Simulation summary

HSE06+D3(BJ) gives InGaSSe (space group Cm) a calculated minimum direct band gap of 1.252 eV. LDA predicts that zinc blende ZnS ((110) biaxial strain, ε_∥ = +1.6%, ε_⊥ = 0) has a calculated minimum direct band gap of 1.702 eV. Experimentally, unstrained ZnS (zinc blende, F-43m) has a band gap of 3.68 eV (direct, bulk). HSE06 gives Y2ScInN4 (space group I4/mmm) (at 6 gigapascals) a calculated minimum direct band gap of 1.804 eV. HSE06+D3(BJ) predicts that Al4TeSeS2 (space group R3m) (at 2 gigapascals) has a calculated minimum direct band gap of 2.073 eV. evGW@r2SCAN gives CsRb5Au2Br4 (space group C2/m) a calculated minimum direct band gap of 6.002 eV. GW (G0W0@HSE06) predicts that SrGeN2 (space group I-42d) has a calculated minimum direct band gap of 4.325 eV. HSE06 predicts that LiNbO3-type MgSiO3 (at 6 gigapascals) has a calculated minimum direct band gap of 7.995 eV. Experiment gives MgSiO3 (enstatite, Pbca) at ambient pressure a band gap of 8.8 eV (300 K, normal-incidence specular reflectance). PBEsol predicts that Ca4Nb2O9 (space group P6_3/m) has a calculated minimum direct band gap of 4.174 eV. HSE06 gives NaAgHgGeSSe3 (space group P1) (+1% biaxial strain parallel to (010)) a calculated minimum direct band gap of 1.269 eV, a total energy per atom referenced to zero strain of 0.671 meV atom⁻¹ and an average in-plane normal stress (+ tensile, − compressive) of 0.410 GPa. PBEsol0 predicts that GeSiC2 (space group R3m) has a calculated minimum direct band gap of 3.568 eV. HSE06+D3(BJ) predicts that InS (space group R3m) (using the InSe cell parameters) has a calculated minimum direct band gap of 1.307 eV. When unstrained InS (β, orthorhombic) is measured, the smallest direct gap is 2.58 eV. WC gives ilmenite-type ZnGeO3 (space group R-3) (+1.5% biaxial strain parallel to (11-20)) a calculated minimum direct band gap of 2.382 eV. GW (G0W0@r2SCAN) gives In4AlP5 (space group I-4m2) a calculated minimum direct band gap of 1.770 eV. In the lab, Al0.2In0.8P (P63mc) shows a band gap of 1.8 eV (nanostructure, 300 K, broad cathodoluminescence peak assigned to the shell). DD-RSH-CAM predicts that α-N (space group Pa-3) has a calculated minimum direct band gap of 15.46 eV. When N2 (Pa-3) is measured, the optical gap is 8.5 eV (film, 6 K, VUV absorption). sX-LDA predicts that B3PAsSb (space group P3m1) (at 8 gigapascals) has a calculated minimum direct band gap of 2.365 eV. HSE06 predicts that rhombohedral KNbO3 (space group R3m) (+3% uniaxial strain along [11-20]) has a calculated minimum direct band gap of 4.599 eV. WC gives In2Ga3AlP6 (space group P-4m2) (using the In2Ga3AlAs6 cell parameters) a calculated minimum direct band gap of 0.502 eV. GW (G0W0@HSE06) gives beta-TeO3 (-1.6% strain applied along the [0001] axis) a calculated minimum direct band gap of 4.061 eV. revPBE0 gives In2Ga4AsP3Sb2 (space group C2) a calculated minimum direct band gap of 1.330 eV. HSE06 gives CaS2 (space group Immm) (using the BaS2 cell parameters) a calculated minimum direct band gap of 3.021 eV. DD-r2SCANH predicts that InHgF3 (space group Pm-3m) has a calculated minimum direct band gap of 5.012 eV. HSE06 predicts that B4P3Sb (space group Amm2) has a calculated minimum direct band gap of 1.206 eV. rVV10 predicts that 1T-PtS2 (-1.5% biaxial strain parallel to (10-10)) has a calculated minimum direct band gap of 0.634 eV. HSE06 gives In3PAsSb (space group Imm2) a calculated minimum direct band gap of 0.408 eV. M05 gives ThNBr (space group P4/nmm) (-1.5% biaxial strain parallel to (001)) a calculated minimum direct band gap of 5.104 eV. HSE06 gives Al4P2AsSb (space group R3m) a calculated minimum direct band gap of 1.401 eV. HSE06 predicts that Sr2Y2AgAuSe2Te4 (space group Amm2) has a calculated minimum direct band gap of 1.775 eV. GW (G0W0@PBEsol) gives Ag3AlGa2O6 (space group C2/m) (-1% uniaxial strain along [001]) a calculated minimum direct band gap of 2.288 eV. HSE06 predicts that Mg2SeTe (space group I-42d) (+2.4% biaxial strain in the (001) plane, other dimensions held) has a calculated minimum direct band gap of 2.955 eV. HSE06 predicts that CdGa4Sb4S (space group R3m) has a calculated minimum direct band gap of 0.732 eV. r2SCAN0 gives Zn3MoN4 (space group Pmn21) (-2% biaxial strain in the (001) plane) a calculated minimum direct band gap of 4.531 eV. HSE12+SOC gives Bi4O7 (space group P-1) a calculated minimum direct band gap of 2.615 eV. When it is measured, the band gap is 1.89 eV (optical gap quoted from earlier work).